{"compound": "strontium bromide", "space_group": "Pnma", "measured": "a = 11.42, b = 4.3, c = 9.2 Å (diffraction, on the paper's own axes)", "method": "DFT-PBE", "cell parameter a [Å]": 11.52, "cell length b [Å]": 4.803, "cell parameter along the c axis [Å]": 7.868}
{"compound": "Y2CO", "space_group": "R-3m", "system": "F substituting for O, 1 in 7", "method": "DFT-PBEsol", "cell parameter a [Å]": 3.500, "cell parameter along the c axis [Å]": 16.95, "⟨d⟩ from the doped site to its 6 NNs [Å]": 2.567, "relative change in mean atomic volume [%]": 0.666}
{"compound": "CoCuSi2", "system": "(010) film, about 12 Å thick (on the ordered crystal's own axes)", "method": "DFT-PBE", "cell parameter a [Å]": 3.357, "cell length b [Å]": 5.246, "⟨dNN⟩ [Å]": 2.316, "thickness t measured between outermost atomic centres [Å]": 10.26}
{"compound": "B32 lithium aluminide", "system": "substitutional Cu impurity at the Li site (Cu_Li), 1 in 16", "method": "DFT-PBE", "cell parameter a [Å]": 6.340, "⟨d⟩ from the doped site to its 8 NNs [Å]": 2.687, "relative change in mean atomic volume [%]": -0.663}